Simulation summary

r²SCAN run on GaPS2Se2 (P222) (remark: signs depend on the cell's orientation) finished: second-order nonlinear coefficient d14 = -6.92 pm/V
r²SCAN run on Sc3InS6 (R3), at 300 K finished: κL along a in a single 100 nm grain = 1.8 W/m-K, lattice contribution to the thermal conductivity along b within one grain of size 100 nm = 1.8 W/m-K, κL along c in a single 100 nm grain = 2.0 W/m-K
r²SCAN+U run on B2MnO16S4 (P21/c) (remark: without LO-TO splitting) finished: ω_max(Γ) = 1397 cm^-1
r²SCAN run on AlNi2Ta (Fm-3m) finished: vibrational Helmholtz energy A_vib at 50 K = 32 meV atom⁻¹, vibrational Helmholtz energy A_vib at 100 K = 28 meV atom⁻¹, vibrational Helmholtz energy A_vib at 200 K = 9 meV atom⁻¹, vibrational Helmholtz energy A_vib at 298 K = -21 meV atom⁻¹, vibrational Helmholtz energy A_vib at 600 K = -154 meV atom⁻¹, vibrational Helmholtz energy A_vib at 1000 K = -390 meV atom⁻¹
r²SCAN run on EuVO4 (I41/amd) finished: vibrational Helmholtz energy A_vib at 50 K = 69 meV atom⁻¹, vibrational Helmholtz energy A_vib at 100 K = 67 meV atom⁻¹, vibrational Helmholtz energy A_vib at 200 K = 57 meV atom⁻¹, vibrational Helmholtz energy A_vib at 298 K = 38 meV atom⁻¹, vibrational Helmholtz energy A_vib at 600 K = -52 meV atom⁻¹, vibrational Helmholtz energy A_vib at 1000 K = -227 meV atom⁻¹
r²SCAN run on Ba4AlSbO8 (Cmmm), at 600 K finished: phonon thermal conductivity along the a axis = 2.7 W/m-K, κL along b = 2.2 W/m-K, κph ∥ c = 2.7 W/m-K
r²SCAN+SOC run on AlPS4 (P222), free carriers (electrons) finished: Seebeck coefficient at 900 K and a carrier concentration of 1e+18 cm⁻³ = -766 uV/K, Seebeck coefficient at 900 K and a carrier concentration of 1e+19 cm⁻³ = -568 uV/K, Seebeck coefficient at 900 K and a carrier concentration of 1e+20 cm⁻³ = -369 uV/K, Seebeck coefficient at 900 K and a carrier concentration of 1e+21 cm⁻³ = -170 uV/K
HSE06+SOC run on Hf3O8Ti (I-42m), free carriers (electrons) finished: (PF/τ)_max (300 K) = 9.6 ×10¹⁰ W/(m K² s), (PF/τ)_max (600 K) = 16 ×10¹⁰ W/(m K² s), (PF/τ)_max (900 K) = 18 ×10¹⁰ W/(m K² s)
r²SCAN run on thiospinel CoNi2S4 finished: Co–S nearest-neighbor distance = 2.19 Å, Ni–S nearest-neighbor distance = 2.30 Å
r²SCAN run on AlBiCo2Nb2 (I-42d), 300 K finished: κL along a in a single 100 nm grain = 7.2 W/m-K, lattice contribution to the thermal conductivity along b within one grain of size 100 nm = 7.2 W/m-K, κL along c in a single 100 nm grain = 4.7 W/m-K
r²SCAN+rVV10 run on GeI6Mg2 (P-31m) finished: high-frequency edge of the phonon DOS = 255 cm^-1, ωLO,max at Γ = 255 cm^-1, mean vibrational frequency = 106 cm^-1, ΘD from the first moment of the phonon DOS = 204 K, largest frequency gap in the phonon band structure = 27 cm^-1, zero-point vibrational energy = 19.8 meV atom⁻¹
r²SCAN run on Ag2BaCuO8V2 (P-1) (remark: without LO-TO splitting) finished: ω_max(Γ) = 915 cm^-1
r²SCAN run on CuGaS2 (Pmn21) (remark: without LO-TO splitting) finished: ω_max(Γ) = 412 cm^-1; vs experiment: CuGaS2 (chalcopyrite, I-42d): highest zone-centre phonon = 372 cm⁻¹ (Raman spectroscopy)
r²SCAN+U run on CoGeO6Ru (P-31c), 600 K (remark: metallic, and in good metals electrons carry most of the heat; the lattice part leaves out scattering by electrons, so may be too high) finished: κL along a in a single 100 nm grain = 3.5 W/m-K, lattice contribution to the thermal conductivity along b within one grain of size 100 nm = 3.5 W/m-K, κL along c in a single 100 nm grain = 2.6 W/m-K
r²SCAN run on BiO6SbSn (P-31c) finished: optical dielectric constant = 4.67, ionic dielectric constant ε_ion = 19.1, refractive index n = 2.16, refractive index anisotropy (Δn) = 0.032, normal-incidence reflectance below the band gap = 0.135, αel = 16.2 Å³ per formula unit
r²SCAN+rVV10 run on PdRb2Se2 (Immm), 300 K finished: phononic part of the thermal conductivity = 2.5 W/m-K, phonon thermal conductivity of the isotopically pure crystal = 2.5 W/m-K, lattice thermal conductivity at a grain size of 100 nm = 1.8 W/m-K, phonon thermal diffusivity = 1.8 mm²/s, volumetric specific heat at constant volume = 1.39 MJ/(m³ K), mode-heat-capacity-weighted average anharmonic linewidth as a percentage of frequency = 2.0